DFT results

LiNb$_3$O$_8$ [C2/c] by r2SCAN -> energy of formation -2.9 eV per atom
SnAgSb [P4/nmm] by r2SCAN -> energy of formation 0.1 eV per atom
Zr$_2$Ga [P6$_3$/mmc] by vdW-DF-cx -> energy of formation -0.5 eV per atom [experiment: Zr2Ga (I4/mcm): formation enthalpy -160 kJ/mol (give or take 0.022, by direct synthesis calorimetry)]
ScGaAl3N5 [Imm2] by revTPSS (remark: doubtful: it includes the strain energy of another functional's geometry) -> energy of formation -1.2 eV per atom
Ca4TeSBr2 [P2/m] by HSE06 -> energy of formation -1.7 eV per atom
V$_2$Se$_5$ [C2/c] by LDA (remark: doubtful: it includes the strain energy of another functional's geometry) -> energy of formation -0.5 eV per atom
LaCu$_2$GeSi [I4mm] by HSE06 (remark: doubtful: it includes the strain energy of another functional's geometry) -> energy of formation -0.6 eV per atom
Sn4GeSe5 [R-3m] by r2SCAN -> energy of formation -0.3 eV per atom